Computed values

formula  symmetry  system  method  result  observed
Ta2WCO2  Amm2  -  LDA  theoretical band gap E_g 0.0 eV  -
VB3  R-3m  -  RPA@r2SCAN  heat of formation -0.4 eV per atom  -
zinc-blende CdTe  F-43m  +1% uniaxial strain along [001]  HSE06  theoretical band gap E_g 1.5 eV  unstrained CdTe (F-43m): band gap 1.44 eV
Cu2ZnSiS2Te2  C2  +0.75% biaxial strain in the (001) plane  HSE06  lattice constant a 12.58 Å; b 5.670 Å; c 5.563 Å; density 4.999 g/cm³; mean nearest-neighbor separation 2.330 Å; shortest center-to-vertex distance in the Si coordination polyhedron 2.172 Å  -
Ca2CuO2I  R-3m  -  r2SCAN  theoretical band gap E_g 2.9 eV  -
ordered Sc0.75Al0.25N  Cmmm  -  HSE06  theoretical band gap E_g 1.3 eV  -
monoclinic Ag2CO3  -  -  r2SCAN  lowest optical phonon frequency at Γ (imaginary shown as negative) 16.58 cm-1  -
Sr2AgMg  Amm2  -  PBEsol  DOS near E_F (about ±0.2 eV) 0.728 states/eV per atom; Fermi velocity averaged over the Fermi surface 4.272 10⁵ m/s; isotropic shear modulus μ (Hill approximation) 9.81 GPa; Young's modulus (Voigt–Reuss–Hill average) 25.92 GPa; intraband plasma frequency ω_p (isotropic average) 3.721 eV; ρ_0λ averaged over transport directions 19.88 10⁻¹⁶ Ω m²  -
ZrTiNi2Ge4  P4mm  -  MS0  DOS near E_F (about ±0.2 eV) 0.650 states/eV per atom  -
SrNbNO2  P4mm  on the lattice of BaNbNO2  rSCAN  theoretical band gap E_g 2.0 eV  unstrained SrNbNO2 (alloy, I4/mcm): band gap 1.9 eV (optical absorption edge)
SrLaLiSSe2  Cmcm  -  r2SCAN  density 4.487 g/cm³; mean nearest-neighbor separation 2.673 Å; lattice constant a 4.259 Å; b 13.46 Å; c 10.94 Å; average nearest-neighbor distance around Li (CN = 4) 2.511 Å  -
Ta3CuAl2  P2/m  -  PET-OMat-S (machine-learned potential)  mean atomic volume 16 Å³/atom  -